Simulation summary

Task: estimate the SevenNet-l3i5 (machine-learned potential) result for RbCeOSe (Pmm2).
Answer: cell volume per atom 33 Å^3/atom

Q: What does PBEsol give for Mg3Ag2P2S (P4/mmm)?
A: The cell volume per atom is 18 Å^3/atom.

Task: estimate the PBE result for antifluorite Ir2P.
Answer: electronic DOS in a window of about ±0.2 eV centered on the Fermi energy 0.308 states/eV per atom and avg. Fermi velocity vF 9.690 10⁵ m/s

Q: What does PBEsol give for Al4PAs2Sb (Pm) (+2.4% uniaxial strain along [001])?
A: The cell volume per atom is 24 Å^3/atom.

Task: estimate the HSE06@PBE result for InAlO3 (R3c) (under uniaxial strain of +2% in the [1-100] direction).
Answer: calculated bandgap 4.0 eV

Q: What does WC give for Pb3Hg2Te5 (C2/m) (remark: doubtful)?
A: The electronic DOS in a window of about ±0.2 eV centered on the Fermi energy is 0.276 states/eV per atom.

Task: estimate the r2SCAN result for LaFe2SbO6 (R32) (remark: not the ground state).
Answer: total magnetic moment per atom 0.9 μB per atom

Q: What does LAK give for simple cubic Ge?
A: The electronic DOS in a window of about ±0.2 eV centered on the Fermi energy is 0.457 states/eV per atom and the avg. Fermi velocity vF is 14.14 10⁵ m/s.

Q: What does PBEsol give for YLi2B2C (I4/mmm)?
A: The cell volume per atom is 13 Å^3/atom.

Task: estimate the PET-OMat-S (machine-learned potential) result for InSb ((111) in-plane biaxial strain of +2%).
Answer: cell volume per atom 38 Å^3/atom
In the lab, unstrained InSb (F-43m) shows a volume of 33.98 Å³/atom (diffraction).

Q: What does r2SCAN give for K2Na2GeSe4 (Fddd) (remark: without LO-TO splitting)?
A: The highest optical phonon frequency at Γ is 288 1/cm.

Q: What does PBE+D3(BJ) give for GeSSe (P3m1)?
A: The theoretical density is 4.898 g/cc, the average distance from each atom to its closest neighbor is 2.480 Å, the lattice constant a is 3.507 Å, the c-axis lattice parameter is 5.845 Å and the mean Ge-site bond distance (CN = 6) is 2.493 Å.
In experiments on GeSSe (β), the density is 3.6 g/cm³ (phase obtained by shock compression).

Task: estimate the PBEsol result for CaCo2Se4 (Fd-3m).
Answer: bulk elastic modulus 81 GPa

Task: estimate the B3LYP result for WS3 (P4/ncc).
Answer: calculated bandgap 2.0 eV

Q: What does PBE give for S (Pmma) (remark: doubtful)?
A: The c-axis lattice parameter is 4.662 Å.

Task: estimate the PBEsol result for CuTiS2 (R-3m) (on the lattice of CuCrS2).
Answer: electronic DOS in a window of about ±0.4 eV centered on the Fermi energy 0.537 states/eV per atom

Q: What does HSE06 give for a 2D form of ZrPtS4 (+1.6% uniaxial strain along the shortest lattice vector)?
A: The calculated bandgap is 1.6 eV.

Q: What does PBE+D3(BJ) give for WMoS2Se2 (P3m1)?
A: The calculated minimum direct energy gap is 1.439 eV.
When WMoS2Se2 (alloy, P63/mmc) is measured, the optical gap is 1.74 eV (nanostructure, UV-Vis absorbance).

Q: What does rVV10 give for TaVSn2S6TeSe (P3m1) (+2.4% biaxial strain in the (0001) plane, other dimensions held)?
A: The total magnetic moment per atom is 0.1 μB per atom.

Q: What does GFN1-xTB (tight binding) give for Ge5Sn (I-4m2) (under uniaxial strain of -0.75% in the [001] direction)?
A: The strain energy per atom is 0.307 meV/atom and the tension-positive uniaxial stress is -0.435 GPa.

Task: estimate the revPBE result for HfTiN2 (P4/mmm) ((001) in-plane biaxial strain of +1%) (remark: doubtful).
Answer: strain energy per atom 3.565 meV/atom

Task: estimate the LDA result for LiAgO (F-43m) (remark: doubtful: it includes the strain energy of another functional's geometry).
Answer: formation enthalpy -0.8 eV atom⁻¹

Q: What does rev-vdW-DF2 give for CdMgTe2 (P-6m2)?
A: The cell volume per atom is 36 Å^3/atom.

Task: estimate the PET-MAD-S 1.6 (machine-learned potential) result for LaYScAlO6 (R3) ((10-10) in-plane biaxial strain of +2.4%).
Answer: strain energy per atom 11.86 meV/atom and mean biaxial stress (tension positive) 6.407 GPa

Q: What does PBE give for NbW2MoSe8 (Pmm2) (ε = +2% along [001], all other strain components zero)?
A: The calculated bandgap is 0.0 eV.

Q: What does GW (G0W0@PBE) give for rock-salt PbSe (Fm-3m) (+1.6% biaxial strain in the (001) plane, other dimensions held)?
A: The calculated minimum direct energy gap is 0.852 eV.
Experimentally, unstrained PbSe (rocksalt, Fm-3m) has a smallest direct gap of 0.29 eV (300 K).

Q: What does SevenNet-l3i5 (machine-learned potential) give for LaTiAsO6 (P312)?
A: The stiffness matrix element C44 is 49.96 GPa, the VRH Poisson's ratio is 0.327, the polycrystalline longitudinal sound velocity is 6.361 km/s, the isotropic aggregate VS is 3.223 km/s and the elastic Debye temperature θD is 458.1 K.

Q: What does LDA give for NaSb (P63/mmc) (initialized in the wurtzite phase) (remark: doubtful)?
A: The avg. Fermi velocity vF is 3.447 10⁵ m/s.

Q: What does PBE give for TaNbAsP (Imm2) (+0.8% biaxial strain in the (001) plane)?
A: The longest Ta–neighbour distance in the first coordination sphere is 2.627 Å and the strain perpendicular to the (001) plane is -0.746 %.

Task: estimate the SCAN result for Zr3SiO8 (Immm) (with the lattice vectors of Sn3SiO8).
Answer: calculated minimum direct energy gap 3.163 eV

Task: estimate the LDA result for Zn2AsBr (R3m) (under uniaxial strain of +0.75% in the [11-20] direction).
Answer: strain energy per atom 0.174 meV/atom and tension-positive uniaxial stress 0.447 GPa

Task: estimate the vdW-DF-cx result for Fe9Ga2Al (I4/mmm) (remark: doubtful: it includes the strain energy of another functional's geometry).
Answer: formation enthalpy -0.1 eV atom⁻¹